crystal; space group; case; functional; remark; result; measured
HgSr2AsSb; Cmc21; -; BLYP+D3; doubtful: the gap is so narrow that the bands may be crossed or inverted; calculated energy gap 0.07 eV; -
Hg3BeS4; P-43m; -; WC; -; harmonic average of the effective mass of holes over crystal directions 0.872 m_e; -
Bi4Y3Ca; P2/c; -; r²SCAN+SOC; -; density of states within about 0.4 eV of the Fermi energy 0.311 states/eV per atom; -
GaPd2Sr2; C2/c; -; DFT (PBEsol); -; lowest zone-center optical phonon frequency (negative if imaginary) 71.52 1/cm; -
Al4Au3IrLa2; P-4m2; neutral Ir_{La} defect, 30-atom supercell, elemental reference states; DFT (PBEsol); -; defect formation energy 4.18 eV; -
Al2InN3; Cc; -; DD-RSH-CAM; -; "calculated maximum bandgap in the neighbourhood of the Fermi energy 3.755 eV; calculated E_gap (HOMO-LUMO) 3.755 eV"; -
La2Cu2O5; Pbam; Ca substituting for La, 1 in 8; vdW-DF3-opt2; doubtful: it includes the strain energy of another functional's geometry; substitutional energy 1.88 eV; -
NbS; P-3m1; Cd_{Nb} defect, 1 of 18 replaced; DFT (r2SCAN); -; density of states within about 0.4 eV of the Fermi energy 0.550 states/eV per atom; -
SnAgSc; P63mc; (10-10) surface, slab thickness = 3.9 Å; DFT (r2SCAN); -; "average nearest-neighbour interatomic distance 2.817 Å; distance between the top and bottom atomic planes of the slab 2.881 Å; separation of the closest pair of atoms 2.705 Å"; -
CuAsSe2; Pna21; (1 0 0) surface, slab thickness = 11.4 Å; r²SCAN+D3(BJ); -; E_vac − E_CBM 4.43 eV; -
K2TlBr3; Immm; -; DFT (LDA); doubtful; electron effective mass m* 0.54 m_e; -
CuHf3; P4/mmm; (1 1 0) surface, slab thickness = 11.0 Å; r²SCAN+rVV10; -; γ_surf 2.14 J m-2; -
Cu4Au5Mg; P4/mmm; -; DFT (PBEsol); -; E_form -0.16 eV per atom; -
Zr2TaS6; -; neutral S vacancy (next to 2 Ta and 1 Zr) in a sheet, 27-atom cell; DFT (PBEsol); doubtful; density of states within about 0.4 eV of the Fermi energy 0.344 states/eV per atom; -
AlGa2Ni2; P-3m1; -; TASK; -; calculated energy gap 0.00 eV; -
Ag3AsS4; Pmn21; -; hybrid DFT (HSE06); -; calculated Eg^dir 1.651 eV; -
GaZn2Ti3; C2/m; Cd_{Ga} defect, 1 of 6 replaced; hybrid DFT (HSE06); -; density of states within about 0.4 eV of the Fermi energy 0.661 states/eV per atom; -
Cu2Nb; I4/mmm; (1 0 0) surface, slab thickness = 5.4 Å; DFT (r2SCAN); -; calculated energy gap 0.00 eV; -
rhombohedral double perovskite TaBiBa2O6; -; Be_{Bi} defect, 1 of 4 replaced; hybrid DFT (HSE06); doubtful: the run may have ended in a false, metastable or unconverged electronic or spin state; "calculated maximum bandgap in the neighbourhood of the Fermi energy 3.526 eV; calculated E_gap (HOMO-LUMO) 0.000 eV; total magnetic moment per cell 0.250 μB; maximum local spin moment 0.018 μB"; TaBiBa2O6 (R-3): band gap = 3.2 eV (film, 40 nm, optical absorption)
ScMg15; P-6m2; neutral H_{i} defect, periodic cell with 48 atoms; DFT (LDA); -; density of states within about 0.4 eV of the Fermi energy 0.495 states/eV per atom; -
Pb3Ti8SiN4; R-3m; -; BEEF-vdW; doubtful: it includes the strain energy of another functional's geometry; energy of mixing ΔE_mix (reference states: Ti2PbN and Ti2SiN, both in space group R-3m) 37.69 meV/atom; -
TiVO4; C2/m; -; DFT (r2SCAN); -; total magnetic moment per atom 0.17 μ_B/atom; -
UKO3; Pm-3m; -; PBEsol+SOC; doubtful: the moment doesn't fit the electron count, so bands are partly filled on this k-mesh; "maximum local spin moment 0.817 μB; largest absolute orbital contribution to an atom's magnetic moment 0.906 μB"; ordered moment = 0.2 μB (for U, roughly, at a low temperature, by neutron diffraction, on a powder)
Ga2La5; Ibam; -; r²SCAN+SOC; -; calculated energy gap 0.00 eV; -
Mn4NbZr; P-3m1; -; DFT (PBEsol); -; cell volume per atom 13.2 Å^3/atom; -
ordered Sc2Ga0.5Al0.5N; P-6m2; -; HISS; -; calculated energy gap 0.00 eV; -
Mg2Ac4Ni2O11N; Pm; far pair; DFT (r2SCAN); doubtful: the reference from which the result counts may be unsound; defect pairing energy (negative when pairing is favourable) -0.402 eV; -
TiZr2N; P63/mmc; (11-20) surface, slab thickness = 7.9 Å; DFT (PBEsol); -; density of states within about 0.2 eV of the Fermi energy 1.059 states/eV per atom; -
ordered In0.6Ga0.4As0.2Sb0.8; Imm2; (1 0 0) surface, slab thickness = 8.9 Å; DFT (LDA); doubtful: it includes the strain energy of another functional's geometry; γ_surf 0.57 J m-2; -
PdPt2Sb2; R-3m; (10-11) surface, 10.3 Å film; MACE-MPA-0 (machine-learned potential); -; γ_surf 0.78 J m-2; -
ZrHfC; P3m1; -; hybrid DFT (HSE06); doubtful: it includes the strain energy of another functional's geometry; E_form -0.72 eV per atom; -
ordered Ta0.5Nb0.5WCo6; P3m1; neutral Va_{Co} defect (next to 8 Co, 2 Nb, 1 Ta and 1 W), 48-atom supercell, elemental reference states; DFT (PBEsol); -; defect formation energy 2.14 eV; -